Computed values

HSE predicts that CsRbTeF₆ (P3) has a calculated largest Eg near the Fermi energy of 6.275 eV and a calculated energy gap between occupied and unoccupied states of 6.275 eV.

HSE gives chromium replacing germanium (CrGe) (6-fold site) in titanite-type CaGe₂O₅ (C2/c) (1/8 substitution) a calculated largest Eg near the Fermi energy of 2.873 eV, a calculated energy gap between occupied and unoccupied states of 2.873 eV, a cell spin magnetic moment of 2 Bohr magnetons and a largest single-site spin moment (m_max) of 1.815 Bohr magnetons.

BEEF-vdW gives neutral antisite sulfur on the selenium sublattice (SSe) (next to 4 Cd) in Cd₂Zn₆S₅Se₃ (P3m1) (48-atom supercell) a calculated largest Eg near the Fermi energy of 1.159 eV and a calculated energy gap between occupied and unoccupied states of 1.159 eV.

HSE gives niobium replacing zinc (NbZn) in chalcopyrite ZnSiAs₂ (25% Nb-doped) a calculated largest Eg near the Fermi energy of 0.636 eV and a calculated energy gap between occupied and unoccupied states of 0.000 eV. Experiment gives undoped ZnSiAs2 (chalcopyrite, I-42d) a band gap of 1.74 eV (300 K).

DD-r2SCANH predicts that Mg substituting for Al in InGaAl2N4 (I-42m) (1 in 8) has a calculated largest Eg near the Fermi energy of 2.738 eV, a calculated energy gap between occupied and unoccupied states of 0.000 eV, a cell spin magnetic moment of 1 Bohr magnetons and a largest single-site spin moment (m_max) of 0.172 Bohr magnetons.

B1WC gives CsCl₂ (I4/mmm) a calculated largest Eg near the Fermi energy of 3.475 eV and a calculated energy gap between occupied and unoccupied states of 3.475 eV.

HSE predicts that H substituting for O (site 8 of 8) in BiNbO4 (P-1) (3.12% H) has a calculated largest Eg near the Fermi energy of 3.542 eV and a calculated energy gap between occupied and unoccupied states of 0.000 eV. When BiNbO4 (P-1) is measured, the optical gap is 3.36 eV (at an unstated temperature, by diffuse reflectance, on a polycrystal).

r²SCAN gives a neutral iron vacancy (VFe) in Ra₂FeTaO₆ (Fm3̄m) (40-atom supercell) (remark: not the ground state; doubtful: the moment doesn't fit the electron count, so bands are partly filled on this k-mesh) a calculated largest Eg near the Fermi energy of 0.828 eV and a calculated energy gap between occupied and unoccupied states of 0.000 eV.